Computed values

HSE12s+SOC predicts that Zn2PdBa (R-3m, No. 166) has a calculated bandgap of 0.00 eV.
TM gives TaHfN (P3m1, No. 156) a calculated bandgap of 0.00 eV.
DD-r2SCANH predicts that silicon tetrafluoride (I-43m, No. 217) (at 6 GPa) has a calculated bandgap of 15.06 eV.
PBEsol predicts that Na2PbOTe (P4/mmm) (on the lattice of Na2CdOTe) has a calculated bandgap of 0.00 eV.
HSE06 gives PdRb2F2I2 (Pmm2, No. 25) a calculated bandgap of 1.77 eV.
r²SCAN gives ordered Ge0.75Si0.25 (P-4m2, No. 115) a calculated bandgap of 0.54 eV.
MS1 predicts that ordered Sc0.5Ga0.5N (Cm, No. 8) has a calculated bandgap of 1.91 eV.
HSE06 gives rhombohedral vanadium sesquioxide (uniaxially strained by +2.4% along [0001]) (remark: doubtful) a calculated bandgap of 1.04 eV. Measurements on unstrained V2O3 (monoclinic, C2/c) find an optical gap of 0.66 eV (low-temperature insulating phase).
PBEsol gives nickel tantalate (P42/mnm, No. 136) a calculated bandgap of 0.80 eV.
HSE06 gives ordered Mg0.2Cd0.4Zn0.4Se (Imm2, No. 44) a calculated bandgap of 2.09 eV.
LDA predicts that PbHgSe2 (P-4m2, No. 115) (under biaxial strain of +1% in the (110) plane) has a calculated bandgap of 0.00 eV.
HSE06 gives BiNaSSe (R3m, No. 160) a calculated bandgap of 1.92 eV.
HSE06+D3(BJ) predicts that HfSe2Br2 (P-1, No. 2) has a calculated bandgap of 2.20 eV.
HISS predicts that ordered Ga0.5In0.5AlO3 (P-3m1, No. 164) has a calculated bandgap of 5.79 eV.
HISS predicts that ordered GdCoSi2.5Ge0.5 (Amm2, No. 38) has a calculated bandgap of 0.00 eV.
HSE06 gives ordered PbGe0.5Si0.5 (I212121, No. 24) a calculated bandgap of 0.00 eV.
TASK predicts that wurtzite cadmium sulfide (under biaxial strain of +4.5% in the (0001) plane) has a calculated bandgap of 2.51 eV. In the lab, unstrained CdS (P63mc) shows a band gap of 2.4 eV (295 K).
MS1 gives In2Ba3O6 (I4/mmm, No. 139) (uniaxially strained by +2% along [110]) a calculated bandgap of 1.10 eV. Experimentally, unstrained In2Ba3O6 (tetragonal, I4/mmm) has a band gap of 2.8 eV (powder).
HSE06 predicts that Ga2Al2As3Bi (Cmm2, No. 35) has a calculated bandgap of 0.74 eV.
PBEsol gives CoIrTiGe (I-4m2, No. 119) (uniaxially strained by -1% along [001]) a calculated bandgap of 0.00 eV.
PBEsol predicts that Gd6TeO12 (R-3, No. 148) has a calculated bandgap of 2.14 eV.
r2SCAN0+SOC gives In2AlPSb2 (P1) a calculated bandgap of 1.81 eV.
DD-RSH-CAM predicts that ordered Sr0.25Ca0.75Te0.75S0.25 (Amm2, No. 38) has a calculated bandgap of 2.73 eV.
LDA (VWN) predicts that AsP (P-3m1, No. 164) (at 2 GPa) has a calculated bandgap of 0.00 eV. When P0.5As0.5 (alloy, Cmce) at ambient pressure is measured, the band gap is 0.26 eV (absorption edge from polarised infrared reflection).